trigonal Ga$_{4}$TeSe$_{3}$ [P3m1]
functional: PBE+rVV10L
effective mass of electrons: 0.08 m0

tetragonal FeMnAs [P4/nmm]
functional: DFT-PBEsol
mean atomic volume: 13 A^3/atom
experiment: volume = 14.00 Å³/atom (diffraction)